Simulation summary

## tetragonal MnRh₄ [I4/m]
r2SCAN meta-GGA results
remark: not the ground state; without LO-TO splitting
highest zone-center phonon frequency: 221 cm⁻¹

## tetragonal HfMoN [P4/nmm]
r2SCAN meta-GGA results
remark: without LO-TO splitting
highest zone-center phonon frequency: 582 cm⁻¹

## trigonal TiReS₂Te₂ [P3m1]
rVV10 results
remark: without LO-TO splitting
highest zone-center phonon frequency: 349 cm⁻¹

## orthorhombic AuS₂I [C222₁]
r2SCAN+D4 results
remark: without LO-TO splitting
highest zone-center phonon frequency: 623 cm⁻¹

## orthorhombic TiTaN₂ [Pmmn]
PET-OMat-S (machine-learned potential) results
remark: without LO-TO splitting
highest zone-center phonon frequency: 660 cm⁻¹

## RuAu3 [Cmmm]
HSE06 hybrid DFT results
remark: without LO-TO splitting
highest zone-center phonon frequency: 170 cm⁻¹

## MgZnTe2 [I-42d], +1% biaxial strain in the (110) plane
r2SCAN meta-GGA results
remark: without LO-TO splitting
highest zone-center phonon frequency: 257 cm⁻¹

## CsWBr6 [R-3m], +1.5% biaxial strain in the (0001) plane
SevenNet-l3i5 (machine-learned potential) results
remark: without LO-TO splitting
highest zone-center phonon frequency: 210 cm⁻¹

## KZn2BO3Cl2 [R32], -0.75% biaxial strain in the (0001) plane
r2SCAN meta-GGA results
remark: without LO-TO splitting
highest zone-center phonon frequency: 1281 cm⁻¹

## triclinic ordered Y₂Se₂.₅S₀.₅ [P1̄]
r2SCAN meta-GGA results
remark: without LO-TO splitting
highest zone-center phonon frequency: 260 cm⁻¹

## tetragonal ordered HgGe₀.₅Si₀.₅As₂ [I4̄]
r2SCAN meta-GGA results
remark: without LO-TO splitting
highest zone-center phonon frequency: 366 cm⁻¹

## trigonal Li₂BaO₂ [P3̄m1]
MACE-MPA-0 (machine-learned potential) results
remark: without LO-TO splitting
highest zone-center phonon frequency: 507 cm⁻¹

## tetragonal MnRe₃Ga₄Si₄ [I4mm], under uniaxial strain of +3% in the [110] direction
PET-MAD-S 1.6 (machine-learned potential) results
remark: without LO-TO splitting
highest zone-center phonon frequency: 428 cm⁻¹

## rhombohedral ordered In₀.₂₅Ga₀.₇₅Te₀.₅Se₀.₅ [R3m], +1% (0001) biaxial strain, out-of-plane dimension fixed
r2SCAN+D3(BJ) results
remark: without LO-TO splitting
highest zone-center phonon frequency: 286 cm⁻¹

## MnCo4Al2In [Pmmm]
HSE06 hybrid DFT results
remark: doubtful; without LO-TO splitting
highest zone-center phonon frequency: 313 cm⁻¹

## orthorhombic ordered BeTe₀.₇₅Se₀.₂₅ [Amm2], (010) plane strained biaxially by +1%
GFN1-xTB (tight binding) results
remark: without LO-TO splitting
highest zone-center phonon frequency: 694 cm⁻¹

## Fe2CoIr6 [P-31m], +4.5% biaxial strain in the (0001) plane
GGA-PBEsol results
remark: without LO-TO splitting
highest zone-center phonon frequency: 282 cm⁻¹

## monoclinic ordered LiGaSe₁.₅Te₀.₅ [C2]
GGA-PBEsol results
remark: without LO-TO splitting
highest zone-center phonon frequency: 343 cm⁻¹

## trigonal hafnium tungstate (HfW₂O₈) [P3̄m1]
rVV10 results
remark: doubtful: it relaxed to a cell whose proportions differ from the given one's by over 8%; without LO-TO splitting
highest zone-center phonon frequency: 1010 cm⁻¹

## CaMo2O5 [Pmmn], on the lattice of CaV2O5
PET-OMat-S (machine-learned potential) results
remark: without LO-TO splitting
highest zone-center phonon frequency: 714 cm⁻¹

## cubic potassium wolframate (K₂WO₄) [Fd3̄m]
GGA-PBEsol results
remark: without LO-TO splitting
highest zone-center phonon frequency: 919 cm⁻¹
measured: K2WO4 (C2/m): highest zone-centre phonon = 927 cm⁻¹ (powder, Raman spectroscopy)

## rutile SnO2 [P42/mnm], -2% uniaxial strain along [001]
r2SCAN meta-GGA results
remark: without LO-TO splitting
highest zone-center phonon frequency: 770 cm⁻¹
measured: unstrained SnO2 (rutile, P42/mnm): highest zone-centre phonon = 782 cm⁻¹ (single crystal, B2g, Raman active)

## tetragonal SiGe₄C [I4̄m2], under 3 GPa pressure
SevenNet-l3i5 (machine-learned potential) results
remark: without LO-TO splitting
highest zone-center phonon frequency: 517 cm⁻¹

## tetragonal IrNi₂MgB [P4/mmm]
HSEsol results
remark: without LO-TO splitting
highest zone-center phonon frequency: 747 cm⁻¹